ordered W₀.₂₅Mo₀.₇₅Se₂ (Pmm2, #25), -0.75% biaxial strain in the (010) plane / r²SCAN+rVV10 / longest distance from W to its first shell of neighbours 2.529 Å
ordered In₀.₅Al₀.₅N (R3m, #160), at 1.5 GPa / PBEsol / lattice constant a 3.290 Å / lattice constant c 16.35 Å / density 5.518 g/cm³ / mean distance to the nearest neighbour 1.946 Å / shortest distance from N to its first shell of neighbours 1.856 Å / longest distance from N to its first shell of neighbours 2.167 Å
Hf₂ZrO₆ (P3̄m1, #164) / r²SCAN / formation energy -3.81 eV/atom
cobalt monosilicide (Pnma, #62) / LDA / magnetic moment 0.00 μB/atom
B2 AlRu (Pm-3m) / PBE / density 7.853 g/cm³ / mean distance to the nearest neighbour 2.601 Å / lattice constant a 3.003 Å / mean distance from the Al site to its 8 nearest neighbours 2.601 Å [lab value: density 7.95 g/cm³ (B2), a = 2.992 Å (quoted from Fleischer et al.)]
PbSnTe₂ (Pmma, #51), -0.5% biaxial strain in the (001) plane / optB88-vdW (remark: doubtful) / density of states within about 0.2 eV of the Fermi level 0.065 states/eV per atom
Hf₂ZrTiO₈ (C222, #21), +2.4% biaxial strain in the (001) plane / r²SCAN+D3(BJ) / energy relative to the unstrained cell 9.204 meV/atom / mean in-plane stress, positive in tension 4.585 GPa
Sc₂GaIn₃N₆ (Cm, #8), -1% biaxial strain in the (100) plane / PET-OMat-S+D3(BJ) (machine-learned potential) / energy relative to the unstrained cell 2.303 meV/atom / mean in-plane stress, positive in tension -3.243 GPa
Ba₂ZrTiO₆ (Amm2, #38), +3% biaxial strain in the (001) plane, other dimensions held / HSE06 / theoretical smallest direct gap 4.619 eV
SnGe2Si5 (P3m1), at 4 GPa / r²SCAN / change in volume -4.468 %
Ti₂GeO (Cmmm, #65), on the lattice of Ti2SnO / TPSS / density of states within about 0.2 eV of the Fermi level 0.381 states/eV per atom / mean Fermi velocity 3.555 10⁵ m/s
PbZnSSe (Pmm2) / MACE-MPA-0 (machine-learned potential) / volume 28.8 Å³/atom
InNO₃ (R3m, #160) / PBE / transverse speed of sound in a polycrystal 1.128 km/s / elastic Debye temperature 145.0 K
NbTi₃Si₂Ge₂ (Pmmm, #47), at 2.5 GPa / PBEsol / density of states within about 0.2 eV of the Fermi level 0.602 states/eV per atom
ZrCl4 (P2/c), at 6 GPa / PBE+D3(BJ) (remark: doubtful) / hole mass (harmonic mean over directions) 1.156 m_e
cubic barium titanium oxide, +0.8% biaxial strain in the (001) plane / GW (G0W0 from PBE) / theoretical smallest direct gap 3.120 eV [lab value: unstrained BaTiO3 (Pm-3m): band gap 3.41 eV (thermal gap from high-temperature equilibrium conductivity (above 600 C), conductivity minimum vs PO2)]
CdNiCl4, sheet / PBEsol / largest spin moment on one atom 1.431 μB
BaCd₂PAs (P4mm, #99) / PBEsol (remark: doubtful: the gap is so narrow that the bands may be inverted) / electron effective mass 0.19 m_e
PbSrHf₂O₆ (P4/mmm, #123), on the lattice of BaSrHf2O6 / HSE06@PBE / theoretical band gap 4.61 eV
Sr2AlBiO6 (Fm-3m), at 6 GPa / HSE06@PBE / theoretical smallest direct gap 2.329 eV
AlB₃N₄ (P3m1, #156), -2% biaxial strain in the (11-20) plane / r²SCAN+D4 / electron effective mass 0.67 m_e
Ca₂Ni₃O₅ (Immm, #71) / r²SCAN / magnetic moment 0.46 μB/atom
HgZnS2 (Cm) / LDA / volume 21.7 Å³/atom
SnSi₃C₂Ge₂ (Pmm2, #25) / r²SCAN / longest distance from Ge to its first shell of neighbours 2.407 Å
Tl₂VO₂F (C2/m, #12) / PBE+U / largest spin moment on one atom 1.880 μB
wurtzite cadmium(II) sulfide (P6₃mc, #186), -1.6% biaxial strain in the (0001) plane / Stillinger-Weber (force field) / lowest optical phonon at the zone centre (negative if imaginary) 97.06 cm⁻¹
Al8PAs7 (Pm) / MS2 / hole mass (harmonic mean over directions) 0.290 m_e
HfNbN2 (P4/mmm) / LAK / density of states within about 0.2 eV of the Fermi level 0.446 states/eV per atom / mean Fermi velocity 7.999 10⁵ m/s
IrCo₂CuAl₂ (P4̄m2, #115) / PBE / magnetic moment 0.56 μB/atom
Ag₅PS₄Cl₂ (Amm2, #38) / MACE-MPA-0 (machine-learned potential) / volume 22.6 Å³/atom [lab value: volume 21.53 Å³/atom (diffraction)]
zirconium oxide (Pnma, #62) / B3LYP / theoretical band gap 6.27 eV [lab value: ZrO2 (phase not stated): band gap 5.8 eV (gate oxide)]
stannite Cu₂CdSnTe₄ / PBE / formation energy -0.22 eV/atom